Y3Sc2InN6 (P2/m) (-0.75% uniaxial strain along [100]) was studied in PET-OMat-S+D3(BJ) (machine-learned potential), where its atomic volume equals 13.0 Å³/atom.
FeMoPBi (P3m1) was studied in DFT (PBEsol), where its atomic volume equals 16.2 Å³/atom.
Within PET-MAD-S 1.6 (machine-learned potential), ZrTi₃O₈ (P4̄m2) (uniaxial [001] strain of +3%) is found to have an atomic volume of 12.2 Å³/atom.
Within PET-OMat-S+D3(BJ) (machine-learned potential), Hf₃ZrSe₈ (C2/m) ((100)-plane biaxial strain: +1%) is found to have an atomic volume of 24.7 Å³/atom.
Within EAM (force field), AgAl₃ (C2/m) is found to have an atomic volume of 16.6 Å³/atom.
NaInBr4 (P3m1) was studied in optB88-vdW, where its atomic volume equals 29.1 Å³/atom. As measured, NaInBr4 (P212121) has a volume of 32.80 Å³/atom (diffraction).
Within DFT (PBEsol), GdCuInO4 (I4mm) is found to have an atomic volume of 12.0 Å³/atom.
Within DFT (PBEsol), TiInO₃ (R3c) is found to have an atomic volume of 11.3 Å³/atom.
Within PET-MAD-S 1.6 (machine-learned potential), ZrS₂ (P4₂/nmc) is found to have an atomic volume of 21.1 Å³/atom.
Within DFT (PBE), Ba2NaReO6 (Fm-3m) is found to have an atomic volume of 14.8 Å³/atom. Experiment gives Ba2NaReO6 (Fm-3m) a volume of 14.18 Å³/atom (diffraction).
Within PBE+D3(BJ), MoWS₄ (P6̄m2) ((0001)-plane biaxial strain: -1%) is found to have an atomic volume of 17.1 Å³/atom.
Within PET-OMat-S (machine-learned potential), Re₂CoSi (F4̄3m) is found to have an atomic volume of 13.5 Å³/atom.
ScTaO₄ (Pnc2) (uniaxial [001] strain of -0.8%) was studied in r2SCAN meta-GGA, where its atomic volume equals 11.6 Å³/atom.
Bi₈Te₉ (R3̄m) ((0001)-plane biaxial strain: +1.5%) was studied in PBE+D3(BJ), where its atomic volume equals 34.1 Å³/atom. Experimentally, unstrained Bi8Te9 (R-3m) has a volume of 34.02 Å³/atom (diffraction).
Within PET-OMat-S (machine-learned potential), HfZrMo₂N₄ (P6̄m2) is found to have an atomic volume of 11.0 Å³/atom.
Within r²SCAN+D3(BJ), trigonal Se (P3221) is found to have an atomic volume of 26.6 Å³/atom. Experiment gives it a volume of 27.26 Å³/atom (diffraction).
Within DFT (PBEsol), rutile NbO₂ is found to have an atomic volume of 11.6 Å³/atom. Experimentally, NbO2 (I41/a) has a volume of 11.68 Å³/atom (diffraction).
Within DFT (PBE), InGa3B4O12 (R32) is found to have an atomic volume of 9.8 Å³/atom.
Within DFT (PBEsol), α-GeTe (R3m) is found to have an atomic volume of 26.2 Å³/atom. Experiment gives GeTe (Fm-3m) a volume of 26.81 Å³/atom (diffraction).
GdScO3 (P3m1) was studied in DFT (PBE), where its atomic volume equals 13.0 Å³/atom. When GdScO3 (Pnma) is measured, the volume is 12.47 Å³/atom (diffraction).
Within DFT (PBEsol), TiS (P63/mmc) (-0.8% uniaxial strain along [0001]) is found to have an atomic volume of 14.3 Å³/atom. Experiment gives unstrained TiS (P63/mmc) a volume of 15.18 Å³/atom (diffraction).
Within MACE-MPA-0 (machine-learned potential), double perovskite Ba₂FeMoO₆ is found to have an atomic volume of 13.8 Å³/atom. In experiments on it, the volume is 13.13 Å³/atom (diffraction).
WNbS₂Se₂ (P6̄m2) was studied in PBE+D3(BJ), where its atomic volume equals 19.2 Å³/atom.
H₂Hg₂SiO₅ (Imm2) was studied in DFT (PBEsol), where its atomic volume equals 14.5 Å³/atom.